Simulation summary

Formula; Space group; Case; Functional; Remark; Calculated minimum direct energy gap [eV]; expt.
In2AlSb3; P3m1; (11-20) surface, 6.7 Å film; PBE; doubtful: the gap is so narrow that the bands may be crossed or inverted; 0.431; -
sphalerite-type cadmium telluride (110); -; d_slab = 9.4 Å; PBE0@PBE; -; 2.721; bulk CdTe (F-43m): band gap 1.5 eV (bulk)
Ga2Al3As5; R3m; (11-20) surface, 6.1 Å film; PBE; -; 0.477; -
double perovskite LiLa₂TaO₆ (010); -; d_slab = 5.8 Å; HSE06@PBE; -; 4.851; -
Rb₂S₃ (rubidium trisulfide); Cmc2₁; (100) surface, d_slab = 7.4 Å; HSE06@PBE; -; 2.760; -
Pb₃Se₂Te; C2/c; -; HSE06; -; 0.978; -
Na₄ZrCO₆ (100); C2; d_slab = 14.0 Å; HSE06@PBE; -; 4.596; -
GaAl₄PAs₄ (11-20); R3m; d_slab = 6.0 Å; PBEsol0; -; 1.626; -
2H-gallium phosphide (10-10); -; d_slab = 6.7 Å; HSE06@PBE; -; 2.369; GaP (P63mc): band gap 2.19 eV (nanostructure, film, 10 K, photoluminescence excitation)
InAlAsBi (11-20); R3m; d_slab = 20.1 Å; HSEsol; -; 0.593; -
Li₂O (lithium oxide); Fm-3m; (111) surface, d_slab = 7.9 Å; HSE06@PBE; -; 4.297; -
InAs; -; (110) film, about 9 Å thick, with P for the outermost As; HSEsol; -; 1.544; -
SnSiO₄ (010); Cmmm; d_slab = 6.4 Å; HSE06; -; 3.311; -
NaCl-type thallium bromide (110); -; d_slab = 9.3 Å; PW91; -; 2.760; bulk TlBr (CsCl structure, Pm-3m): smallest direct gap 3.02 eV (4.2 K, X6+ to X6-)
Cd₂ZnS₂Se; P3m1; -; HSE06@PBE; -; 1.920; -
HfSiO₄ (hafnium silicate); Cmmm; (010) surface, d_slab = 13.0 Å; LDA; -; 1.350; -
Al₃P₂As (010); Imm2; d_slab = 11.8 Å; HSE06@PBE; -; 2.365; -
Bi₂Te₃ (bismuth telluride); R-3m; -; PBE; -; 0.308; smallest direct gap 0.18 eV
HgZnSSe; R3m; -; HSE06; -; 1.254; -
Sn₂GeSe₆; C2/m; -; r2SCAN+rVV10; -; 0.361; -
InGaN2; Pmn21; (100) surface, 10.2 Å film; HSE06@PBE; -; 1.676; In0.5Ga0.5N (alloy, wurtzite, P63mc): band gap 1.75 eV (film, 295 K, optical absorption)
alpha-GeTe; R3m; (11-20) surface, 8.5 Å film; PBE; -; 0.860; -
SiGe (110); C2/c; film thickness: 9.9 Å, termination: H; HSE06@PBE; -; 2.336; -
BiSb₃SeTe₅; Cm; sheet, 1 ML; r2SCAN+rVV10; -; 1.099; -
Cs₂NaInCl₆ (cesium sodium indium chloride); Fm-3m; (110) surface, d_slab = 11.1 Å; HSE06@PBE; -; 4.337; bulk Cs2NaInCl6 (Fm-3m): optical gap 4.9 eV (powder, UV-vis absorption)
InGaAlAs₃ (010); Cm; d_slab = 6.2 Å; PBEsol; -; 0.802; -
B1 cesium fluoride (110); -; d_slab = 17.1 Å; HSE06; -; 5.729; -
SnBiSbTe₄; R3m; sheet, layer count 2; LDA; -; 0.349; -
Sr₂Ca₂SiGe (100); Pmn2₁; d_slab = 9.8 Å; PBEsol; -; 0.264; -
LiYNCl; R3m; -; HSE06@PBE; -; 4.781; -
LaSO (110); Cmce; d_slab = 5.4 Å; PBE; -; 2.071; -
K₃Cl₂Br (001); Immm; d_slab = 13.8 Å; PBE0@PBE; -; 6.181; -